Computed values

LDA gives GaAl4YN6 in C2, #5 a computed E_gap of 2.96 eV.
PBEsol predicts that the (100) surface plane of In5P3Bi2 in I-4m2, #119 (4.4 Å thick) has an average distance from each atom to its closest neighbor of 2.570 Å, a z_max − z_min of the slab's atomic positions of 4.392 Å and a min. internuclear distance of 2.478 Å.
PBE gives the (11-20) surface plane of ilmenite-type magnesium metagermanate (7.4 Å thick) (remark: doubtful: it includes the strain energy of another functional's geometry) a surface energy γ of 1.23 J/m^2.
PBEsol predicts that a neutral O vacancy (3-fold site) in HfSnSiGeO8 in I-4m2 (24-atom cell, from the pure elements) has a formation enthalpy of 3.52 eV.
PBEsol gives a (110) film of BP (about 10 Å thick, with Sb for the outermost P) an electronic DOS in a window of about ±0.2 eV centered on the Fermi energy of 0.190 states/eV per atom.
rSCAN predicts that Mg3SeO6 in R-3, #148 (remark: doubtful) has a hole conductivity effective mass (directional harmonic mean) of 3.860 m_0.
vdW-DF predicts that the (11-20) surface plane of ordered Na0.75Li0.25S in P-6m2, #187 (8.6 Å thick) has an E_vac − E_CBM of 2.62 eV.
r²SCAN gives FeLa3O6 in R3, #146 a maximum spin magnetic moment on a single atom of 3.920 μ_B.
PET-OMat-S (machine-learned potential) predicts that NiPd2IrGe2 in P-4m2, #115 has a lowest ω_opt(Γ) (< 0 if imaginary) of 63.00 1/cm.
LDA predicts that NbAlMg2O6 in R3, #146 has a lattice parameter a of 5.008 Å and a c-axis lattice parameter of 13.68 Å.
PBE predicts that neutral Hf on the Sn site (site 1 of 2) in Sn3HfO8 in Cmmm, #65 (24-atom cell, chemical potentials of the pure elements) has a formation enthalpy of -5.51 eV.
PET-OMAD-S (machine-learned potential) gives the (11-20) surface plane of GaSbP6 in R3m, #160 (14.5 Å thick) a surface energy γ of 0.39 J/m^2.
PBE gives the (11-20) surface plane of Ca4Sb2Se in P-6m2, #187 (5.0 Å thick) an E_vac − E_CBM of 1.53 eV.
PW91 gives B4P3N in P-43m, #215 a hole conductivity effective mass (directional harmonic mean) of 0.286 m_0.
r²SCAN+rVV10 predicts that manganous bromide in C2/m, #12 has a lattice parameter a of 6.639 Å, a cell length b of 3.833 Å and a c-axis lattice parameter of 6.642 Å.
PW91 predicts that scandium dodecaboride in Fm-3m, #225 has a computed E_gap of 0.00 eV. Experiment gives ScB12 (phase not stated) a band gap of 0 eV (a metal, no gap).
PBEsol predicts that Mg at the Al position (site 3 of 3) in ordered Ga0.5Al0.5As in P3m1, #156 (1 of 9 replaced) has a substitution energy of 0.72 eV.
r²SCAN gives NbZrHfVO8 in I-4, #82 a ρ_calc of 6.944 g/cm3, an average distance from each atom to its closest neighbor of 1.953 Å, a lattice parameter a of 4.998 Å, a c-axis lattice parameter of 10.37 Å, a mean interatomic distance between hafnium and its 8 nearest neighbouring atoms of 2.197 Å and a mean interatomic distance between zirconium and its 8 nearest neighbouring atoms of 2.201 Å.
PBEsol+D3(BJ) predicts that neutral interstitial Cu in ordered Sn0.5Si0.5O2 in C2221, #20 (24-atom cell, chemical potentials of the pure elements) (remark: doubtful: it includes the strain energy of another functional's geometry) has a formation enthalpy of 1.82 eV.
PBE predicts that a slab cut parallel to the (110) plane of hafnium disilicide (roughly 11 Å in thickness, outermost Hf sites occupied by Ti) has a vacuum work function of 3.55 eV.
PET-OMAD-S (machine-learned potential) gives ordered CdTe0.5Se0.5 in P-4m2, #115 a G_Hill of 13.66 GPa, a polycrystalline Young's modulus (Hill) of 37.20 GPa, a ΔE_mix vs. F-43m CdTe and F-43m CdSe of 14.38 meV/atom, a Hill-averaged Poisson ratio of 0.362, a polycrystalline P-wave velocity of 3.311 km/s and a transverse sound velocity vt of the polycrystalline aggregate of 1.540 km/s.
LDA gives WC-type tantalum(IV) carbide a volume of 11.1 A^3/atom. In experiments on TaC (Fm-3m), the volume is 11.04 Å³/atom (diffraction).
r²SCAN predicts that N at the C position in zirconium sulfocarbide MAX phase in P63/mmc, #194 (25% N doping) has an electronic DOS in a window of about ±0.4 eV centered on the Fermi energy of 0.287 states/eV per atom.
PBE gives AuAl7Sc8 in Fd-3m, #227 (long dopant–dopant distance) an electronic DOS in a window of about ±0.4 eV centered on the Fermi energy of 0.658 states/eV per atom.